{"formula": "CoFeMnNi", "sg": "I-4m2", "xc": "DFT-PBEsol", "V/N [A^3/atom]": 10.4}
{"formula": "PtSTe", "sg": "P21/m", "xc": "MACE-MPA-0 (machine-learned potential)", "remark": "doubtful: it relaxed to a cell whose proportions differ from the given one's by over 8%", "V/N [A^3/atom]": 23.5}
{"formula": "AlMo5Nb6", "sg": "Immm", "xc": "PET-MAD-S 1.6 (machine-learned potential)", "V/N [A^3/atom]": 16.8}
{"formula": "CuSc6SeTe", "sg": "P-6", "xc": "MACE-MPA-0 (machine-learned potential)", "V/N [A^3/atom]": 21.0}
{"formula": "O6Sc2SnSr", "sg": "R3", "xc": "DFT-HSE06", "V/N [A^3/atom]": 12.8}
{"formula": "InNaO6Si2 pyroxene", "xc": "DFT-r2SCAN", "V/N [A^3/atom]": 11.6, "measured": "volume 11.59 Å³/atom (diffraction)"}
{"formula": "AuIn", "sg": "Cmcm", "xc": "DFT-PBEsol", "V/N [A^3/atom]": 20.5}
{"formula": "Cu2GeS3", "sg": "Imm2", "xc": "DFT-PBEsol", "V/N [A^3/atom]": 18.0}
{"formula": "MgYZn", "sg": "P-62m", "xc": "DFT-PBEsol", "V/N [A^3/atom]": 22.0}
{"formula": "Al2GaIr6Zn3", "sg": "Cmmm", "xc": "DFT-r2SCAN", "V/N [A^3/atom]": 13.5}
{"formula": "Hg2GePbP4", "sg": "I-4", "xc": "rVV10", "V/N [A^3/atom]": 25.9}
{"formula": "GeIr3Mn3Si2Zr3", "sg": "Imm2", "xc": "SevenNet-l3i5 (machine-learned potential)", "V/N [A^3/atom]": 14.7}